DFT results

compound	space group	case	measured	functional	volume [Å³ per atom]
TaAlC2	P4/mmm	-	-	DFT (PBEsol)	10.4
Mg-Ti-Ir compound MgTiIr2	Fm-3m, No. 225	-	-	PET-OMAD-S (machine-learned potential)	14.4
HfRh2Ga	Immm	-	-	PET-MAD-S 1.6 (machine-learned potential)	15.4
Bi2TmO4Br	P4/mmm, No. 123	-	volume 16.95 Å³/atom (diffraction)	PBEsol+U	16.8
cassiterite (SnO2)	-	uniaxial strain ∥ [001]: -3%	unstrained SnO2 (P42/mnm): volume 11.91 Å³/atom (diffraction)	r2SCAN meta-GGA	12.0
K-Au-Bi compound K2AuBi	Cmcm, No. 63	-	-	r2SCAN meta-GGA	35.6
Zr-Cu-Sn compound ZrCu2Sn2	I4/mmm, No. 139	-	-	DFT-LDA	18.1
Sc3PtIn2	P4/mmm	-	-	MACE-MPA-0 (machine-learned potential)	21.2